Computed values

Within GGA-PBEsol, NbMoIr6 (P-6m2) is found to have a calculated bandgap energy of 0.00 eV.
Within GGA-PBEsol, titanium phosphide (TiP) (Fm-3m) is found to have a volume of 15.0 Å³/atom.
Within r²SCAN, Ta5Cr2 (C2/m) (in the Ta5Mo2 lattice) is found to have a mean nearest-neighbour distance of 2.711 Å and an average of the 8 shortest interatomic distances from the Cr site of 2.747 Å.
Within AM05, KHCl2 (R-3m) (in the KHBr2 lattice) is found to have a shear modulus (VRH average) of 2.36 GPa, a VRH Young's modulus of 5.70 GPa, a C11 of 5.88 GPa, a C12 of 1.40 GPa and a C13 of 0.63 GPa.
Zr3Fe2Au (P4/mmm) was studied in HSE, where its density of electronic states g(E) within roughly 0.2 eV on either side of the Fermi level equals 0.421 states/eV per atom.
ErZrBi (P4/nmm) was studied in LDA (VWN), where its total magnetic moment per atom equals 0.77 μB per atom.
Within HSE, ordered Mg0.1Cd0.3Zn0.6S (Pm) is found to have a formation energy of -0.92 eV per atom.
C8H6O2 (P21/c) was studied in rVV10, where its volume equals 9.9 Å³/atom.
Within r2SCAN+rVV10, Sb2SSe2 (C2/m) (external pressure of 0.5 GPa) is found to have a calculated bandgap energy of 0.72 eV. Experimentally, Sb2SSe2 (alloy, Pnma) has a band gap of 1.25 eV (nanostructure, optical absorption).
Ti2NbVO8F2 (Cm) was studied in HSE, where its calculated bandgap energy equals 3.86 eV.
Ba2ScTaO6 (P4/mmm) was studied in DFT-LDA, where its volume equals 13.5 Å³/atom.
coesite (silica) (C2/c) was studied in r²SCAN, where its hole effective mass (harmonic mean over directions) equals 3.488 m_0.
Within PET-OMat-S (machine-learned potential), ordered TiCoPdGa0.5Al0.5 (P-4m2) (remark: without LO-TO splitting) is found to have a highest optical phonon frequency at Γ of 298 cm-1.
Within r²SCAN, Ag4CoAl5 (P4/mmm) is found to have a formation energy of -0.11 eV per atom.
Within r²SCAN, UIrGa5 (P4/mmm) is found to have a calculated bandgap energy of 0.00 eV.
Within r²SCAN, BaMgIn3 (I-4m2) (external pressure of 2 GPa) is found to have a volume of 28.2 Å³/atom.
C14H14PtO16 (P-1) was studied in vdW-DF, where its electron effective mass equals 2.09 m_0.
Na2HgSiSe3Te (Cm) was studied in GGA-PBEsol, where its hole effective mass (harmonic mean over directions) equals 0.809 m_0.
Within PET-OMat-S (machine-learned potential), RhNi2Cu2Al5 (P4mm) is found to have a volume of 12.8 Å³/atom.
Within PBEsol+D3(BJ), C6H22F4N2Sn (P-1) is found to have a calculated smallest valence-to-conduction band gap at the same k-point of 5.035 eV.
Sr2AsI (R-3m) was studied in HSE, where its compression modulus equals 28 GPa.
C2Cl4N3P (Cmcm) (external pressure of 6 GPa) was studied in HSE06+D3(BJ), where its calculated bandgap energy equals 4.43 eV.
Within GGA-PBEsol, ordered WS0.5Se1.25Te0.25 (P3m1) (remark: doubtful: it includes the strain energy of another functional's geometry) is found to have a formation energy of -0.57 eV per atom.
PuGa2 (P6/mmm) (+0.75% biaxial strain in the (11-20) plane) was studied in PBEsol+SOC, where its density of electronic states g(E) within roughly 0.2 eV on either side of the Fermi level equals 1.979 states/eV per atom, its maximum local spin moment equals 4.717 μ_B and its largest single-atom μ_orb (magnitude) equals 2.283 μ_B.
Au2AgSn4 (R-3m) (at 4.5 GPa) was studied in r²SCAN, where its density of electronic states g(E) within roughly 0.2 eV on either side of the Fermi level equals 0.364 states/eV per atom.
Within r²SCAN, AgCeCu2 (P63/mmc) is found to have a maximum local spin moment of 0.688 μ_B.
TaNbPtCo3 (R3m) was studied in r²SCAN, where its lattice constant a equals 4.770 Å.
Within WC, CuAlSnSe4 (Imma) (remark: doubtful: the gap is so narrow that the bands may be crossed or inverted) is found to have a calculated bandgap energy of 0.08 eV. In the lab, CuAlSnSe4 (tetragonal) shows a band gap of 1.9 eV.
InGaAl5N7 (R3m) was studied in DFT-LDA, where its electron effective mass equals 0.34 m_0.
C4H5BrN2O (P-1) (external pressure of 3 GPa) was studied in r2SCAN+D3(BJ) (remark: without LO-TO splitting), where its highest optical phonon frequency at Γ equals 3637 cm-1.
Within r2SCAN+SOC, AuBe5-type UNi5 is found to have a volume of 12.5 Å³/atom.
cadmium metagermanate (CdGeO3) (R-3c) was studied in r²SCAN, where its threshold energy for strong absorption (10 per micrometer) equals 3.794 eV, its reflectance at 589 nm equals 13.65 %, its refractive index at a wavelength of 589 nm equals 2.172, its extinction coefficient at 589 nm equals 0.002, its refractive index at a wavelength of 193 nm equals 2.245 and its extinction coefficient at 193 nm equals 0.744.